Simulation summary

Within DFT (LDA), monoclinic ordered Hf0.25Zr0.75O2 (space group No. 12) (under 16 GPa) is found to have a volume of 9.9 Å³/atom.
Within DFT-PBEsol, trigonal Hf3CN2 (space group No. 164) is found to have a volume of 11.7 Å³/atom.
rhombohedral Al4HfZrC5 (space group No. 160) (-1% (0001) biaxial strain) was studied in SevenNet-l3i5 (machine-learned potential), where its volume equals 11.9 Å³/atom.
trigonal ordered SnMoS3.5Se0.5 (space group No. 156) was studied in DFT (LDA), where its volume equals 19.3 Å³/atom.
rhombohedral lithium hexafluoroniobate (space group No. 148) was studied in SevenNet-l3i5 (machine-learned potential) (remark: doubtful), where its volume equals 15.9 Å³/atom.
cubic PtPdSi (space group No. 216) was studied in rev-vdW-DF2, where its volume equals 15.6 Å³/atom.
Within DFT-PBEsol, Sr3Ir2O7 (space group Ccce) (-1% uniaxial strain along [100]) is found to have a volume of 13.0 Å³/atom.
trigonal ordered Ba0.5Ca0.5Sb2O6 (space group No. 162) (+1.6% (0001) biaxial strain) was studied in DFT-PBE, where its volume equals 16.0 Å³/atom.
orthorhombic ordered Sn0.75Ge0.25O2 (space group No. 65) was studied in DFT-PBE, where its volume equals 11.9 Å³/atom.
Within MEAM (force field), orthorhombic manganese (space group No. 69) (remark: doubtful) is found to have a volume of 12.5 Å³/atom. In the lab, Mn (I-43m) shows a volume of 12.20 Å³/atom (diffraction).
orthorhombic tantalum(V) nitride (space group No. 44) was studied in DFT-r2SCAN, where its volume equals 11.5 Å³/atom. Measurements on Ta3N5 (Cmcm) find a volume of 12.82 Å³/atom (diffraction).
trigonal B3BiAsSb (space group No. 156) was studied in DFT-PBEsol, where its volume equals 17.2 Å³/atom.
Within RPBE, rhombohedral CoMnO2 (space group No. 166) is found to have a volume of 10.5 Å³/atom.
orthorhombic LiAlVP3 (space group No. 40) was studied in PET-MAD-S 1.6 (machine-learned potential) (remark: doubtful: it relaxed to a cell whose proportions differ from the given one's by over 8%), where its volume equals 18.7 Å³/atom.
Within PET-MAD-S 1.6+D3(BJ) (machine-learned potential), hexagonal ordered W0.5Mo0.5S2 (space group No. 187) (-1% [1-100] uniaxial strain) is found to have a volume of 17.8 Å³/atom.
Within MACE-MPA-0 (machine-learned potential), YCuOS (space group Pmm2) is found to have a volume of 17.2 Å³/atom.